Compound; Symmetry; System; Functional; Remark; Average volume per atom [A^3/atom]; expt.
hexagonal Ge2SiC; #187; under 0.5 GPa pressure; DFT (LDA); -; 20; -
orthorhombic WMo2Si6 (tungsten molybdenum silicide); #21; (001) plane strained biaxially by -3%; DFT-PBE; -; 13; -
trigonal Ga6P5As; #156; -; revPBE; -; 22; -
tetragonal BaCaFe2O6 (barium calcium iron oxide); #123; ferromagnetic; DFT-PBEsol; -; 11; -
trigonal Zn2Cd4SSe5; #156; -; Stillinger-Weber (force field); -; 25; -
Cu2CdSnTe2S2; Fmm2; +3% biaxial strain in the (001) plane; AM05; -; 26; -
monoclinic CuLaSTe; #14; (010) plane strained biaxially by +0.75%; DFT-PBEsol; -; 23; unstrained CuLaSTe (P21/c): volume = 23.46 Å³/atom (153 K, diffraction)
hexagonal Ba2CsAsBr2; #187; (0001) plane strained biaxially by +0.75%; DFT-PBEsol; -; 40; -
L12 Zn3Nb; #221; -; DFT-PBE; -; 15; volume = 15.22 Å³/atom (diffraction)
HfTi4Al2N7; R3m; -; MACE-MPA-0 (machine-learned potential); -; 10; -
SiO2; P1; -; DFT-PBE; -; 17; volume = 14.74 Å³/atom (diffraction)
rutile niobium dioxide; -; -; DFT-PBEsol; -; 12; NbO2 (I41/a): volume = 11.69 Å³/atom (diffraction)
monoclinic MoNbGe2Si2; #6; (001) plane strained biaxially by -1.5%; PET-OMat-S (machine-learned potential); -; 15; -
tetragonal HfWTe8 (hafnium tungsten telluride); #89; (001) plane strained biaxially by -1.5%; MACE-MPA-0 (machine-learned potential); -; 29; -
BAlN2; P3m1; -; DFT-PBE; -; 8; -
monoclinic LiV2O4 (lithium vanadium oxide); #11; uniaxially strained by -1.5% along [001]; SevenNet-l3i5 (machine-learned potential); -; 12; unstrained LiV2O4 (Fd-3m): volume = 10.00 Å³/atom (295 K, diffraction)
hexagonal LaAgO2 (lanthanum silver oxide); #194; under 10 GPa pressure; DFT-PBE; -; 18; -
CsRb; P4/mmm; +2% biaxial strain in the (100) plane; DFT-PBE; -; 107; -
tetragonal Ba2ZrTiO6 (barium zirconium titanium oxide); #99; -; DFT (LDA); -; 13; -
orthorhombic BaSnZr2O6 (barium tin zirconium oxide); #25; (001) plane strained biaxially by -1%; DFT (r2SCAN); -; 15; -
Si3Ge2Sn; P3m1; -1% uniaxial strain along [1-100]; GFN1-xTB (tight binding); -; 24; -
B1 lithium hydride; -; (001) plane strained biaxially by -2%; DFT-PBEsol; -; 8; unstrained LiH (Fm-3m): volume = 8.45 Å³/atom (diffraction)
monoclinic intermetallic RhCu3Al8; #5; (001) plane strained biaxially by -1.2%; MACE-MPA-0 (machine-learned potential); -; 15; -
tetragonal manganese nickel nitride; #115; -; SevenNet-l3i5 (machine-learned potential); doubtful; 11; Mn3NiN (Pm-3m): volume = 11.74 Å³/atom (diffraction)